rhombohedral ordered Cd₀.₅Hg₀.₅Se [R3m, #160] was studied in PET-OMat-S (machine-learned potential), where its average volume per atom equals 30.4 Å3/atom.

Within r²SCAN, monoclinic ordered Ge₀.₇₅Si₀.₂₅ [C2/m, #12] (+2% strain applied along the [001] axis) is found to have an average volume per atom of 22.4 Å3/atom.

Within GGA-PBEsol, orthorhombic Li₂NO₂P [Cmc2₁, #36] (biaxially strained by +3% in the (010) plane) is found to have an average volume per atom of 10.0 Å3/atom.

Within rev-vdW-DF2, tetragonal CdGe₂O₄Sn [I4mm, #107] is found to have an average volume per atom of 15.7 Å3/atom.

Within PBE+D4, tetragonal ordered Ga₀.₅Al₀.₅P [P-4m2, #115] is found to have an average volume per atom of 20.2 Å3/atom.

In the lab, O4SSn (Pnma) shows a volume of 13.87 Å³/atom (diffraction). orthorhombic O₄SSn [Pnma, #62] was studied in r2SCAN+rVV10, where its average volume per atom equals 13.8 Å3/atom.

Within SCAN, monoclinic ordered Sc₀.₂₅Al₀.₇₅N [Cm, #8] is found to have an average volume per atom of 11.3 Å3/atom.

tetragonal ordered Hf₀.₅Zr₀.₅Se₂ [P-4m2, #115] was studied in GGA-PBE, where its average volume per atom equals 24.1 Å3/atom.

Within GGA-PBEsol, AgInFe2Te4 [I-42m] (+0.75% biaxial strain in the (001) plane) is found to have an average volume per atom of 28.9 Å3/atom.

tetragonal ordered Al₀.₅In₀.₅ [P4/mmm, #123] was studied in GGA-PBE, where its average volume per atom equals 22.1 Å3/atom.

In experiments on GaN (P63mc) at ambient pressure, the volume is 11.52 Å³/atom (diffraction). Within PET-MAD-S 1.6 (machine-learned potential), hexagonal GaN (P = 4 GPa) is found to have an average volume per atom of 11.1 Å3/atom.

In experiments on O4SiZr (I41/amd) at ambient pressure, the volume is 10.95 Å³/atom (diffraction). tetragonal O₄SiZr [P-42₁m, #113] (P = 2.5 GPa) was studied in PET-OMat-S (machine-learned potential), where its average volume per atom equals 10.3 Å3/atom.

Within LDA, InScN2 [P3m1] is found to have an average volume per atom of 14.5 Å3/atom.

Within PBE+U, hexagonal Cu₂Mn₃NbO₈ [P6₃mc, #186] is found to have an average volume per atom of 11.5 Å3/atom.

monoclinic Ge₃SiSn₂ [Cm, #8] (+1% strain applied along the [010] axis) was studied in PET-OMAD-S (machine-learned potential), where its average volume per atom equals 26.0 Å3/atom.

In experiments on Ta (P-421m), the volume is 18.41 Å³/atom (diffraction). Within MACE-MPA-0 (machine-learned potential), beta-Ta [P4₂/mnm, #136] is found to have an average volume per atom of 18.7 Å3/atom.